{"compound": "CoZnGa2", "space_group": "P42nm", "method": "DFT (PBE)", "atomic volume [Å³/atom]": 15.9}
{"compound": "Cr3Mn3BP2", "space_group": "No. 189", "method": "DFT (PBE)", "atomic volume [Å³/atom]": 11.1}
{"compound": "TiNbTe4", "space_group": "No. 10", "method": "r2SCAN+rVV10", "atomic volume [Å³/atom]": 27.2}
{"compound": "K3RuO4", "space_group": "No. 2", "method": "r2SCAN meta-GGA", "atomic volume [Å³/atom]": 16.9}
{"compound": "Pt3Pb2S2", "space_group": "R-3m", "method": "r2SCAN meta-GGA", "atomic volume [Å³/atom]": 21.9}
{"compound": "Na2FeO(PO4)", "space_group": "No. 60", "method": "r2SCAN meta-GGA", "atomic volume [Å³/atom]": 11.8}
{"compound": "VMnB4", "space_group": "No. 183", "method": "r2SCAN meta-GGA", "atomic volume [Å³/atom]": 7.8}
{"compound": "tetragonal Ba122", "method": "DFT (PBE)", "atomic volume [Å³/atom]": 20.4, "experiment": "volume = 20.43 Å³/atom (293 K, diffraction)"}
{"compound": "Bi", "space_group": "C2", "method": "r2SCAN+rVV10", "atomic volume [Å³/atom]": 35.3, "experiment": "Bi (R-3m): volume = 35.38 Å³/atom (diffraction)"}
{"compound": "Fe4NiZnB4", "space_group": "No. 25", "method": "r2SCAN meta-GGA", "atomic volume [Å³/atom]": 8.9}
{"compound": "RbFeSe2", "space_group": "No. 122", "method": "r2SCAN+rVV10", "atomic volume [Å³/atom]": 29.4}
{"compound": "orthorhombic sodium chromate", "space_group": "No. 63", "method": "DFT (PBE)", "atomic volume [Å³/atom]": 14.3, "experiment": "volume = 13.84 Å³/atom (diffraction)"}
{"compound": "CsPH2", "space_group": "No. 11", "method": "r2SCAN meta-GGA", "atomic volume [Å³/atom]": 26.6}
{"compound": "RbSb", "space_group": "No. 19", "method": "DFT (PBE)", "atomic volume [Å³/atom]": 44.9, "experiment": "volume = 42.17 Å³/atom (diffraction)"}
{"compound": "K2CuFeF6", "space_group": "No. 225", "method": "r2SCAN meta-GGA", "atomic volume [Å³/atom]": 13.7}
{"compound": "LaCo3Ni2", "space_group": "Cmmm", "method": "r2SCAN meta-GGA", "atomic volume [Å³/atom]": 14.4}
{"compound": "lithium tellurite", "space_group": "No. 2", "method": "r2SCAN meta-GGA", "atomic volume [Å³/atom]": 13.9, "experiment": "Li2TeO3 (C2/m): volume = 27.53 Å³/atom (diffraction)"}
{"compound": "GdLuO3", "space_group": "Pnma", "method": "r2SCAN meta-GGA", "atomic volume [Å³/atom]": 13.7}
{"compound": "Th2Au", "space_group": "No. 140", "method": "r2SCAN meta-GGA", "atomic volume [Å³/atom]": 28.0, "experiment": "volume = 27.79 Å³/atom (diffraction)"}
{"compound": "SrB2O3F2", "space_group": "No. 4", "method": "r2SCAN meta-GGA", "atomic volume [Å³/atom]": 9.9}
{"compound": "B3PS3", "space_group": "C2221", "method": "r2SCAN meta-GGA", "atomic volume [Å³/atom]": 13.3}
{"compound": "CsCuMo2O8", "space_group": "No. 164", "method": "r2SCAN meta-GGA", "atomic volume [Å³/atom]": 18.5}
{"compound": "CaEuTi2O6", "space_group": "No. 65", "method": "r2SCAN meta-GGA", "atomic volume [Å³/atom]": 11.5}
{"compound": "RbAs", "space_group": "No. 19", "method": "r2SCAN+rVV10", "atomic volume [Å³/atom]": 33.8, "experiment": "volume = 34.27 Å³/atom (diffraction)"}